1. Pb4Nb2O9 (space group P-3m1), at 2 GPa: r²SCAN hole effective mass mh* harmonically averaged over directions 1.601 m_0
2. BaGeO2, sheet: GGA-PBE hole effective mass mh* harmonically averaged over directions 1.940 m_0
3. Pb3Ti2O7 (space group I4/mmm, #139): GGA-PBEsol hole effective mass mh* harmonically averaged over directions 0.441 m_0
4. CsAlSeTe (space group Fmmm, #69): GGA-PBE hole effective mass mh* harmonically averaged over directions 0.584 m_0
5. Si5GeN8 (space group Pm), +3% biaxial strain in the (001) plane: GFN1-xTB (tight binding) hole effective mass mh* harmonically averaged over directions 1.802 m_0, E_strain 19.98 meV/atom, direction-averaged in-plane stress σip (positive for tension) 9.012 GPa
6. Al4N3P (space group P-6m2, #187): r2SCAN+rVV10 hole effective mass mh* harmonically averaged over directions 0.203 m_0
7. BaPbZr2O6 (space group Pmm2, #25), (001) biaxial strain, ε = +1.5%: vdW-DF (remark: doubtful) hole effective mass mh* harmonically averaged over directions 1.681 m_0
8. antifluorite Mg2Ge, P = 1.5 GPa: r2SCAN+rVV10 hole effective mass mh* harmonically averaged over directions 0.209 m_0; vs experiment: Mg2Ge (CaF2 type, Fm-3m) at ambient pressure: hole mass 0.31 m_e (two degenerate upper valence bands, single value)
9. ordered SnS0.5Se1.5 (space group P-3m1, #164), (0001) biaxial strain, ε = -0.5%: LDA hole effective mass mh* harmonically averaged over directions 0.531 m_0
10. Lu2Ge2O5 (space group P-3m1, #164): GGA-PBE (remark: doubtful) hole effective mass mh* harmonically averaged over directions 1.699 m_0
11. rutile-type CaBr2 (space group P42/mnm), at 2 GPa: GGA-PBE hole effective mass mh* harmonically averaged over directions 1.605 m_0
12. Ca3WO6 (space group P21/c), +1.6% biaxial strain in the (001) plane: GGA-PBE (remark: doubtful) hole effective mass mh* harmonically averaged over directions 3.744 m_0, E_strain 4.676 meV/atom
13. ordered Sn0.25Ge0.25Si0.5O2 (space group Cmm2, #35), (100) biaxial strain, ε = -1.6%: GGA-PBEsol hole effective mass mh* harmonically averaged over directions 1.338 m_0, E_strain 10.37 meV/atom, direction-averaged in-plane stress σip (positive for tension) -11.07 GPa
14. ordered ZnS0.75Te0.25 (space group Cm, #8): r²SCAN (remark: doubtful) hole effective mass mh* harmonically averaged over directions 0.374 m_0
15. In3Ga3S2Se4 (space group Cm, #8), -1% [100] uniaxial strain: LDA hole effective mass mh* harmonically averaged over directions 0.147 m_0, E_strain 0.263 meV/atom, uniaxial stress (tension positive) -0.351 GPa
16. SiO2 (space group P6222), +1% uniaxial strain along [0001]: TPSS (remark: doubtful) hole effective mass mh* harmonically averaged over directions 2.613 m_0
17. PbSnO2, two-dimensional (2D) nanosheet, +0.8% in-plane biaxial strain: GLLB-SC hole effective mass mh* harmonically averaged over directions 4.435 m_0
18. ZnPb2O3, two-dimensional (2D) nanosheet: GGA-PBE (remark: doubtful) hole effective mass mh* harmonically averaged over directions 0.795 m_0
19. 6H-ZnS (space group P63mc, #186): PBE+D3(BJ)+U hole effective mass mh* harmonically averaged over directions 0.435 m_0; vs experiment: ZnS (phase not stated): hole mass 0.58 m_e
20. Ba4PbO5 (space group I4/mmm): WC hole effective mass mh* harmonically averaged over directions 0.373 m_0
21. beta-CuCl, uniaxial ε_[1-100] = +1.6%, ε⊥ = 0: GFN1-xTB (tight binding) hole effective mass mh* harmonically averaged over directions 2.794 m_0, E_strain 1.257 meV/atom, uniaxial stress (tension positive) 1.206 GPa; vs experiment: unstrained CuCl (F-43m): hole mass 2 m_e (experimental value from a literature table)
22. ZrSi7C8 (space group Pm, #6): GFN1-xTB (tight binding) (remark: doubtful) hole effective mass mh* harmonically averaged over directions 4.258 m_0
23. LaCuOSe (space group P4/nmm): AM05 hole effective mass mh* harmonically averaged over directions 0.566 m_0; vs experiment: LaCuOSe (P4/nmm): hole mass 1.6 m_e (film, 1.7e+21 carriers per cm³, Mg-doped, degenerate, Drude analysis with Hall data, free-carrier absorption)
24. CdPbO2, two-dimensional (2D) nanosheet, -1% in-plane biaxial strain: MS2 hole effective mass mh* harmonically averaged over directions 0.588 m_0
25. MgZrO3 (space group Cm, #8): GGA-PBE (remark: doubtful) hole effective mass mh* harmonically averaged over directions 4.004 m_0
26. CaS2 (space group I4/mmm, #139): GGA-PBE hole effective mass mh* harmonically averaged over directions 0.803 m_0
27. zinc-blende CdTe: r²SCAN hole effective mass mh* harmonically averaged over directions 0.206 m_0; vs experiment: hole mass 0.72 mₑ (of the heavy hole)
28. BaCaTi2O6 (space group P4/mmm), -1% uniaxial strain along [001]: PW91 (remark: doubtful) hole effective mass mh* harmonically averaged over directions 1.158 m_0
29. MoSeS (space group C2/m, #12), (100) biaxial strain, ε = +2%: rVV10 hole effective mass mh* harmonically averaged over directions 0.770 m_0
30. zinc-blende AlP (space group F-43m), +0.75% shear strain between [110] and [001]: GGA-PBEsol hole effective mass mh* harmonically averaged over directions 0.344 m_0, E_strain 0.213 meV/atom, tangential stress 0.444 GPa
31. Pb2HfSnO6 (space group P4/mmm), at 5 GPa: mBJ hole effective mass mh* harmonically averaged over directions 0.616 m_0
32. PbCdSSe (space group P3m1, #156), uniaxial ε_[11-20] = +1%, ε⊥ = 0: r²SCAN hole effective mass mh* harmonically averaged over directions 0.529 m_0, E_strain 0.560 meV/atom, uniaxial stress (tension positive) 0.900 GPa